Ag2GaSe2I (I-4m2) was studied in r2SCAN+rVV10, where its density-of-states mass of the electrons equals 0.11 mₑ, its electron mass in the lightest direction equals 0.10 mₑ, its electron mass in the heaviest direction equals 0.18 mₑ, its electrons' distance to the next band at their edge equals 1.86 eV, its density-of-states mass of the holes equals 1.65 mₑ and its hole mass in the lightest direction equals 0.69 mₑ.
tetragonal LiMnN (P4/nmm) was studied in r²SCAN, where its density-of-states mass of the electrons equals 0.88 mₑ, its electron mass in the lightest direction equals 0.70 mₑ, its electron mass in the heaviest direction equals 0.90 mₑ, its electrons' distance to the next band at their edge equals 0.39 eV, its density-of-states mass of the holes equals 3.52 mₑ and its hole mass in the lightest direction equals 0.63 mₑ.
Within r2SCAN+rVV10, cubic Cs$_{2}$SnI$_{6}$ (Fm$\bar{3}$m) is found to have a density-of-states mass of the electrons of 0.21 mₑ, an electron mass in the lightest direction of 0.23 mₑ, an electron mass in the heaviest direction of 0.23 mₑ, an electrons' distance to the next band at their edge of 4.17 eV, a density-of-states mass of the holes of 4.44 mₑ and a hole mass in the lightest direction of 1.16 mₑ.
Within r2SCAN+rVV10, trigonal BiTeBr (P3m1) is found to have a density-of-states mass of the electrons of 0.26 mₑ, an electron mass in the lightest direction of 0.17 mₑ, an electron mass in the heaviest direction of 0.79 mₑ, an electrons' distance to the next band at their edge of 0.86 eV, a density-of-states mass of the holes of 1.60 mₑ and a hole mass in the lightest direction of 0.73 mₑ. Experiment gives BiTeBr (P3m1) an electron mass of 0.16 m_e (in the basal plane, Shubnikov-de Haas oscillations).
monoclinic ordered Mg$_{0.5}$Zn$_{0.5}$O$_{2}$H$_{2}$ (P2/m) was studied in r2SCAN+rVV10, where its density-of-states mass of the electrons equals 0.40 mₑ, its electron mass in the lightest direction equals 0.38 mₑ, its electron mass in the heaviest direction equals 0.48 mₑ, its electrons' distance to the next band at their edge equals 4.07 eV, its density-of-states mass of the holes equals 3.03 mₑ and its hole mass in the lightest direction equals 0.69 mₑ.
Within r²SCAN, SmCrS3 (Pnma) is found to have a density-of-states mass of the electrons of 0.53 mₑ, an electron mass in the lightest direction of 0.35 mₑ, an electron mass in the heaviest direction of 0.82 mₑ, an electrons' distance to the next band at their edge of 0.64 eV, a density-of-states mass of the holes of 0.72 mₑ and a hole mass in the lightest direction of 0.35 mₑ.
tetragonal ordered Sn$_{0.5}$Si$_{0.5}$O$_{2}$ (I4$_{1}$/amd) was studied in r²SCAN, where its density-of-states mass of the electrons equals 0.30 mₑ, its electron mass in the lightest direction equals 0.30 mₑ, its electron mass in the heaviest direction equals 0.32 mₑ, its electrons' distance to the next band at their edge equals 2.04 eV, its density-of-states mass of the holes equals 2.99 mₑ and its hole mass in the lightest direction equals 1.87 mₑ.
Within r²SCAN, monoclinic Zr$_{3}$I$_{2}$Br$_{4}$ (Cm) is found to have a density-of-states mass of the electrons of 1.34 mₑ, an electron mass in the lightest direction of 0.57 mₑ, an electron mass in the heaviest direction of 1.12 mₑ, an electrons' distance to the next band at their edge of 0.13 eV, a density-of-states mass of the holes of 1.93 mₑ and a hole mass in the lightest direction of 0.45 mₑ.
Within r2SCAN+rVV10, tetragonal Cd$_{3}$Te$_{2}$Br$_{2}$ (P$\bar{4}$m2) is found to have a density-of-states mass of the electrons of 0.15 mₑ, an electron mass in the lightest direction of 0.15 mₑ, an electron mass in the heaviest direction of 0.17 mₑ, an electrons' distance to the next band at their edge of 2.06 eV, a density-of-states mass of the holes of 2.39 mₑ and a hole mass in the lightest direction of 0.55 mₑ.
Within r²SCAN, rhombohedral Tl$_{2}$Ba$_{2}$Si$_{2}$O$_{7}$ (R$\bar{3}$m) is found to have a density-of-states mass of the electrons of 3.65 mₑ, an electron mass in the lightest direction of 0.82 mₑ, an electron mass in the heaviest direction of 19.89 mₑ, an electrons' distance to the next band at their edge of 1.83 eV, a density-of-states mass of the holes of 4.65 mₑ and a hole mass in the lightest direction of 0.79 mₑ.
Within r2SCAN+rVV10, RhSeCl (P63mc) is found to have a density-of-states mass of the electrons of 3.19 mₑ, an electron mass in the lightest direction of 1.20 mₑ, an electron mass in the heaviest direction of 1.46 mₑ, an electrons' distance to the next band at their edge of 0.47 eV, a density-of-states mass of the holes of 9.44 mₑ and a hole mass in the lightest direction of 1.93 mₑ.
rhombohedral NaAgY$_{2}$S$_{4}$ (R$\bar{3}$m) was studied in r²SCAN, where its density-of-states mass of the electrons equals 2.172 mₑ, its electron mass in the lightest direction equals 0.671 mₑ, its electron mass in the heaviest direction equals 2.069 mₑ, its electrons' distance to the next band at their edge equals 0.31 eV, its density-of-states mass of the holes equals 5.401 mₑ and its hole mass in the lightest direction equals 1.22 mₑ.
rhombohedral La$_{2}$GeI$_{2}$ (R$\bar{3}$m) was studied in r²SCAN, where its density-of-states mass of the electrons equals 2.53 mₑ, its electron mass in the lightest direction equals 0.32 mₑ, its electrons' distance to the next band at their edge equals 1.64 eV, its density-of-states mass of the holes equals 6.48 mₑ, its hole mass in the lightest direction equals 0.83 mₑ and its hole mass in the heaviest direction equals 15.17 mₑ.
Within r²SCAN, rhombohedral AgMgInI$_{6}$ (R3) is found to have a density-of-states mass of the electrons of 6.40 mₑ, an electron mass in the lightest direction of 1.41 mₑ, an electron mass in the heaviest direction of 9.38 mₑ, an electrons' distance to the next band at their edge of 2.33 eV, a density-of-states mass of the holes in r2SCAN of 11.01 mₑ and a hole mass in the lightest direction of 2.62 mₑ.
Cu2SiSe3 (Cc) was studied in r²SCAN, where its density-of-states mass of the electrons equals 0.14 mₑ, its electron mass in the lightest direction equals 0.11 mₑ, its electron mass in the heaviest direction equals 0.17 mₑ, its electrons' distance to the next band at their edge equals 0.84 eV, its density-of-states mass of the holes equals 1.41 mₑ and its hole mass in the lightest direction equals 0.28 mₑ.
Within r2SCAN+rVV10, CsCaI3 (P63/mmc) is found to have a density-of-states mass of the electrons of 0.81 mₑ, an electron mass in the lightest direction of 0.48 mₑ, an electron mass in the heaviest direction of 1.17 mₑ, an electrons' distance to the next band at their edge of 0.78 eV, a density-of-states mass of the holes of 1.20 mₑ and a hole mass in the lightest direction of 0.94 mₑ.